Simulation summary

1. Bi2Sb2Se3Te3 (space group Cm): HSE06@PBE computed widest gap near the Fermi level 0.272 eV, computed gap between filled and empty levels 0.272 eV
2. Ba2MgB6O12 (space group R-3), K_{Ba}, substitution level 1/4: WC (remark: doubtful: the moment doesn't fit the electron count, so bands are partly filled on this k-mesh) computed widest gap near the Fermi level 5.133 eV, computed gap between filled and empty levels 0.000 eV [measured: undoped Ba2MgB6O12 (R-3): optical gap 6.97 eV (single crystal, UV transmission cut-off)]
3. PbCdS2 (space group Pmn21), Bi_{Pb}, 12.5% Bi doping: RPBE computed widest gap near the Fermi level 0.992 eV, computed gap between filled and empty levels 0.000 eV
4. Mg4ZnO5 (space group C2/m), V_{O}[0] (next to 4 Mg and 2 Zn), 30 atoms per supercell: HSE06@PBE computed widest gap near the Fermi level 3.938 eV, computed gap between filled and empty levels 3.938 eV